Computed values

Ir4Sb3AsTe4 in Cm by MACE-MPA-0 (machine-learned potential) -> mean atomic volume 22.9 Å^3/atom
Hf2AlC MAX phase by WC -> D(E) averaged from about 0.2 eV below to about 0.2 eV above EF 0.290 states/eV per atom
Sn4P7N in R3 by HLE17 -> D(E) averaged from about 0.4 eV below to about 0.4 eV above EF 0.256 states/eV per atom
LaScIn2O6 in R-3, uniaxial [11-20] strain of -0.8% by DFT (LDA) -> calculated minimum direct band gap 2.828 eV
Li3Zn in P4/mmm by DFT (LDA) -> ΔEf -0.07 eV per atom
Re3S5Te in Cm by rev-vdW-DF2 -> D(E) averaged from about 0.4 eV below to about 0.4 eV above EF 0.529 states/eV per atom
cubic TiS2 in Fd-3m by vdW-DF2 (remark: without LO-TO splitting) -> ω_max(Γ) 351 cm-1
ScAu4 in I4/m, uniaxial [110] strain of +0.8% by PET-OMat-S (machine-learned potential) -> lowest Γ-point phonon frequency excluding acoustic modes (imaginary reported as negative) 66.98 cm-1
VW2CN2 in C2 by DFT-PBEsol -> ΔEf -0.67 eV per atom
ordered SnSe0.5S1.5 in R-3m, -2.4% (0001) biaxial strain by mBJ -> calculated band gap 1.60 eV
Pb2CuS3 in Immm by PBEsol+DMFT -> maximum dynamically screened moment of a d shell in the paramagnetic state 0.014 Bohr magnetons, largest equal-time local magnetic moment of any d shell 0.469 Bohr magnetons, quasiparticle mass enhancement 1.007
NbMoN in P4/nmm, +2% (001) biaxial strain by r2SCAN+rVV10 -> D(E) averaged from about 0.2 eV below to about 0.2 eV above EF 0.335 states/eV per atom, E_strained − E_unstrained 19.90 meV/atom, mean in-plane stress σ∥ (positive = tensile) 12.42 GPa
Y3PSe2 in P-3m1 by MS2 -> mean atomic volume 23.3 Å^3/atom
Cd2OTe in Pnma by SOGGA -> lowest Γ-point phonon frequency excluding acoustic modes (imaginary reported as negative) 18.81 cm-1
NbNi2Sn in Fm-3m by DFT-r2SCAN -> cell length a 6.149 Å, theoretical density 9.399 g/cc, mean nearest-neighbor separation 2.663 Å [experiment: a = 6.179 Å (experimental value quoted from Wernick 1983), density 9.34 g/cm³ (AlCu2Mn type, powder, X-ray density)]
Cu2In2Sb in P-3m1 by DFT-r2SCAN (remark: without LO-TO splitting) -> ω_max(Γ) 148 cm-1
BeZn5SSe5 in Pm by MACE-MPA-0+D3(BJ) (machine-learned potential) -> ΔEf -0.71 eV per atom
Fr2NbSeCl5 in I4mm by DFT-HSE06 -> calculated minimum direct band gap 2.870 eV, hole eff. mass (directional harmonic avg.) 1.834 m₀
Zn2Cu in P4/nmm, -3.6% biaxial strain in the (001) plane, other dimensions held by DFT-r2SCAN -> mean nearest-neighbor separation 2.507 Å, distance from copper to the closest atom in its first coordination shell 2.444 Å, maximum first-shell bond length around copper 2.708 Å
Pd2CuIn in P4/mmm by vdW-DF-cx -> ΔEf -0.35 eV per atom
BaMn2Sb2 in Fmmm by SCAN+rVV10 -> D(E) averaged from about 0.4 eV below to about 0.4 eV above EF 0.640 states/eV per atom, spin polarisation of the electronic states near the Fermi level -37.79 %, maximum atom-resolved spin moment 3.912 Bohr magnetons [experiment: BaMn2Sb2 (tetragonal ThCr2Si2-type, I4/mmm): ordered moment 3.83 μB (single crystal, for Mn, 6 K, single-crystal neutron diffraction)]
ordered K0.5Rb0.5NaS in P4mm by SOGGA11 -> ΔEf -0.81 eV per atom
ordered Mg1.5Zn0.5Ag in Cmmm by r2SCAN+SOC (remark: doubtful: it includes the strain energy of another functional's geometry) -> ΔEf -0.17 eV per atom
W3TaSi2C6 in P3m1 by DFT-PBEsol -> lowest Γ-point phonon frequency excluding acoustic modes (imaginary reported as negative) 27.68 cm-1